First-principles data

Rh-Ga compound Rh3Ga in I4/mmm, (100) slab, 5.7 Å slab
functional: DFT (PBEsol)
calculated band gap: 0.00 eV

ScSbSe3 in R3m
functional: hybrid DFT (HSE06)
calculated band gap: 1.26 eV

Pb2O3 (lead oxide) in R-3, (11-20) slab, 8.6 Å slab
functional: hybrid DFT (HSE06)
calculated band gap: 2.03 eV

RbAuC2 (rubidium gold carbide) in P4/mmm, (110) slab, 15.8 Å slab
functional: DFT (r2SCAN)
calculated band gap: 2.15 eV

Ag-In-Sn compound Ag7InSn2 in C2/m
functional: DFT (PBEsol)
calculated band gap: 0.00 eV

IrSb2 in P21/c, (001) surface, 6.1 Å film
functional: rMS-RPBEl
calculated band gap: 0.00 eV
lab value: bulk IrSb2 (P21/c): band gap = 0.98 eV (polycrystal, from high-temperature transport measurements)

Al4PAsSb2(11-20) in P3m1, 8.3 Å slab
functional: HISS
calculated band gap: 2.04 eV

Co-Cu-Al compound CoCu3Al4 in P4/mmm, (110) slab, 8.2 Å slab
functional: WC
calculated band gap: 0.00 eV

Mn2Rh3Sb (manganese rhodium antimonide) in P-3m1, (10-10) slab, 3.8 Å slab
functional: hybrid DFT (HSE06)
calculated band gap: 0.00 eV

SnGe4Se2Te3(11-20) in R3m, 4.1 Å slab
functional: HSE12
calculated band gap: 1.41 eV

ZrTaSi in I4/mmm, (001) surface, 21.9 Å film
functional: hybrid DFT (HSE06)
calculated band gap: 0.00 eV

Li2TeF6(11-20) in P-31m, 10.1 Å slab
functional: hybrid DFT (HSE06)
calculated band gap: 6.10 eV